With PBEsol, we obtain for ordered Mn₃In₀.₅Ga₀.₅C [Fm3̄m, #225] (FM spin arrangement) a net magnetic moment of 0.81 μB/atom. Calculations on CuAuO₂ [R3̄m, #166] (P = 2 GPa) with r2SCAN yield a net magnetic moment of 0.41 μB/atom. With r2SCAN, we obtain for ordered PbMnP₀.₂₅As₀.₇₅ [Pmm2, #25] (constrained to the Na₄Mn₄PAs₃ lattice) a net magnetic moment of 0.00 μB/atom. Calculations on Fe₃Co [Pm3̄m, #221] (constrained to the Fe₃Pt lattice) with LAK yield a net magnetic moment of 2.71 μB/atom. As measured, unstrained Fe3Co (phase not stated) has a saturation moment per atom of 2.5 μB (approximate peak value of Fe-Co alloys near this composition). With revPBE, we obtain for FeCoB₂ [Pmn2₁, #31] (-0.5% (010) biaxial strain) a net magnetic moment of 0.30 μB/atom. Calculations on Fe2Co3Ni3 [P4mm] with PBE yield a net magnetic moment of 1.47 μB/atom. Calculations on Pt₃Co₂Ni [Cmmm, #65] with PBEsol yield a net magnetic moment of 0.93 μB/atom. With BLYP, we obtain for Co6PtNi [P-6m2] a net magnetic moment of 1.35 μB/atom. Calculations on rutile CrO₂ with PBE yield a net magnetic moment of 0.67 μB/atom. As measured, it has a saturation moment per atom of 0.677 μB. Calculations on Ca₃Fe₂O₆ [I4/mmm, #139] (constrained to the Sr₃Fe₂O₆ lattice) with PBE yield a net magnetic moment of 0.74 μB/atom. With PBE, we obtain for TiMoN2 [P3m1] a net magnetic moment of 0.06 μB/atom. With BLYP, we obtain for Fe₅W₃ [Im3̄m, #229] (constrained to the Mo₅W₃ lattice) a net magnetic moment of 1.33 μB/atom. Calculations on Fe [I4/mmm] (-3.6% biaxial strain in the (110) plane) with AM05 yield a net magnetic moment of 0.00 μB/atom. Experiment gives Fe (bct, I4/mmm) a saturation moment per atom of 2.2 μB (40 K, 0.8 nm film on MgO(001), Au capped, polarised neutron reflection). With r2SCAN, we obtain for MnFeCo₂Ni₄ [Pmm2, #25] a net magnetic moment of 1.55 μB/atom. Calculations on CoV₂O₆ [C2/m, #12] with LDA yield a net magnetic moment of 0.33 μB/atom. Measurements on it find a saturation moment per atom of 0.5 μB (powder, in a saturating field, 2 K, SQUID-VSM). With LDA, we obtain for CrTaTe₄ [P2/m, #10] (FM spin arrangement) a net magnetic moment of 0.00 μB/atom.